{"formula": "Zr2TeSeS2", "sg": "Pm", "case": "SL with (m, n) = (1, 1)", "xc": "vdW-DF3-opt1", "V/N [Å³/atom]": 25.0}
{"formula": "HfCrCu6", "sg": "P4/mmm", "case": "SL with (m, n) = (1, 1)", "xc": "PBEsol", "V/N [Å³/atom]": 13.2}
{"formula": "Mo3WS4Se4", "sg": "Pm", "xc": "r²SCAN+D3(BJ)", "V/N [Å³/atom]": 19.2}
{"formula": "tetragonal SiS2", "sg": "I-42d", "measured": "volume = 21.34 Å³/atom (diffraction)", "xc": "PET-OMat-S (machine-learned potential)", "V/N [Å³/atom]": 23.3}
{"formula": "SrLaAu4Sn4", "sg": "P4mm", "case": "SL with (m, n) = (1, 1)", "xc": "PET-MAD-S 1.6 (machine-learned potential)", "V/N [Å³/atom]": 24.7}
{"formula": "Pt2Cu3Au3", "sg": "P2/c", "case": "2 + 2 superlattice", "xc": "EAM (force field)", "V/N [Å³/atom]": 14.5}
{"formula": "Y5P", "sg": "R-3m", "xc": "PBEsol", "V/N [Å³/atom]": 29.3}
{"formula": "Ru2Al3", "sg": "I4/mmm", "xc": "HSE06", "V/N [Å³/atom]": 13.4}
{"formula": "CoNiPt2", "sg": "Pmmm", "case": "SL with (m, n) = (1, 1)", "xc": "EAM (force field)", "V/N [Å³/atom]": 12.8}
{"formula": "Ir3Au2", "sg": "R-3m", "xc": "PBEsol", "V/N [Å³/atom]": 15.2}
{"formula": "CdTiGa2", "sg": "P4/mmm", "xc": "HSE06", "V/N [Å³/atom]": 16.8}
{"formula": "V3Mo3RhGa", "sg": "R3", "case": "1 + 1 superlattice", "xc": "TM", "V/N [Å³/atom]": 14.3}
{"formula": "TaTi", "sg": "P-6m2", "case": "SL with (m, n) = (3, 3)", "xc": "PBEsol", "V/N [Å³/atom]": 17.4}
{"formula": "Ce2O3", "sg": "P-3m1", "measured": "Ce2O3 (P321): volume = 15.80 Å³/atom (diffraction)", "xc": "MACE-MPA-0 (machine-learned potential)", "V/N [Å³/atom]": 15.2}
{"formula": "Ga2AlBP3Sb", "sg": "P3m1", "case": "2 + 2 superlattice", "xc": "MACE-MPA-0 (machine-learned potential)", "V/N [Å³/atom]": 20.2}
{"formula": "Sb3TeS", "sg": "P2/c", "case": "2 + 2 superlattice", "xc": "r2SCAN", "V/N [Å³/atom]": 30.0}